At the GGA-PBE level, sodium indium telluride (NaInTe$_{2}$) (space group No. 166) shows a cell volume per atom of 31.2 Å3/atom. Experiment gives NaInTe2 (I4/mcm) a volume of 31.53 Å³/atom (diffraction).
At the r²SCAN level, Ca2La2O3Te2 (space group I4/mmm) shows a theoretical E$_{gap}$ of 2.42 eV.
At the HSE level, LuOI (lutetium oxyiodide) (space group No. 129) shows a theoretical minimum vertical gap between the valence and conduction bands of 4.64 eV.
At the GGA-PBE level, La3V2N6 (space group I4/mmm) shows a mass per unit volume of 6.53 g/cm^3, an energy above the lowest-energy combination of other phases of -153 meV atom⁻¹, an atomisation energy per atom of 6.31 eV atom⁻¹ and a DOS(E$_{F}$) of 0.28 per eV per atom.
At the DD-r²SCANH with spin-orbit coupling level, scheelite-type BaWO4 (space group I41/a) shows a lowest direct band-to-band transition energy minus band gap in DD-r2SCANH of 0.06 eV.
According to r²SCAN+U, FeNbO$_{4}$ (iron(III) niobate) (space group No. 113) has a formation energy of -2.45 eV atom⁻¹.
According to GGA-PBE, potassium silver oxide (KAgO) (space group No. 139) has a cell volume per atom of 23.1 Å3/atom. When it is measured, the volume is 22.40 Å³/atom (diffraction).
According to HSE, Be(H$_{2}$PO$_{2}$)$_{2}$ (beryllium hypophosphite) (space group No. 92) has a theoretical E$_{gap}$ of 7.52 eV.